According to r2SCAN meta-GGA, tetragonal Cs₂NaLiSe₂ [P4̄m2, no. 115] has a formation energy of -1.3 eV/atom.
At the HSE06 hybrid DFT level, Al3BP4 [Pmm2] shows a computed smallest direct gap of 1.706 eV.
At the Stillinger-Weber (force field) level, trigonal Cd₂Hg₄STe₅ [P3m1, no. 156] (remark: without LO-TO splitting) shows a highest zone-center phonon of 310 cm-1.
According to DFT-LDA, RbNa5H6 [P-62m] (remark: doubtful) has a hole mass (harmonic mean over directions) of 1.190 m_e.
When Fe3Sn (P63/mmc) is measured, the net moment is 1.7 μB/atom (at 2 K, by SQUID magnetometry, on a single crystal). At the AM05 level, D019 Fe₃Sn (+1% strain applied along the [11̄00] axis) shows a magnetic moment of 1.7 μB/atom.
At the DFT (PBEsol) level, MoGe [Pm-3m] (remark: without LO-TO splitting) shows a highest zone-center phonon of 205 cm-1.
At the r2SCAN meta-GGA level, tetragonal LuOs₂Al₂B [P4/mmm, no. 123] shows a density of states within about 0.2 eV of the Fermi level of 0.330 states/eV per atom, a shear modulus (Hill average) of 99.39 GPa, a Young's modulus (Hill average) of 250.7 GPa, an elastic constant C11 of 427.0 GPa, an elastic constant C12 of 96.06 GPa and an elastic constant C13 of 68.01 GPa.
According to DFT (PBEsol), hexagonal V₄AuSiC₂ [P6̄m2, no. 187] has a bulk modulus of 216 GPa.
At the evGW0@PBEsol level, tetragonal Na₂HgSe₂ [I4/mmm, no. 139] ((001) in-plane biaxial strain of -1.6%) shows a computed smallest direct gap of 3.006 eV.
At the r2SCAN meta-GGA level, tetragonal PdRh₂Ga₃ [P4/mmm, no. 123] shows a density of 10.38 g/cm³, a mean distance to the nearest neighbour of 2.617 Å, a lattice constant a of 2.930 Å, a lattice constant c of 9.713 Å and a mean distance from the Pd site to its 8 nearest neighbours of 2.683 Å.
At the HSE12 level, K3BrI2 [P-3m1] shows a volume of 42 Å³/atom.
At the rVV10 level, rhombohedral Fr₄ZnP₂ [R3̄m, no. 166] shows a lowest optical phonon at the zone centre (negative if imaginary) of 27.57 cm⁻¹.
According to DFT (PBEsol), trigonal MgCd₂O₃ [P3̄m1, no. 164] (+1.5% (0001) biaxial strain, out-of-plane dimension fixed) has a computed smallest direct gap of 0.538 eV.
At the r2SCAN meta-GGA level, aluminum arsenide ((001) in-plane biaxial strain of -0.75%) shows an energy relative to the unstrained cell of 0.985 meV/atom and a mean in-plane stress, positive in tension of -0.924 GPa.
According to r2SCAN meta-GGA, Hf2MoFe [Fm-3m] (remark: doubtful) has a mean Fermi velocity of 3.475 10⁵ m/s.
At the LDA+SOC level, tetragonal TaV₂N₃ [P4/mmm, no. 123] (keeping the TaNb₂N₃ lattice) shows a density of states within about 0.2 eV of the Fermi level of 1.073 states/eV per atom, a largest spin moment on one atom of 0.106 μB and a largest orbital moment on one atom, in size of 0.005 μB.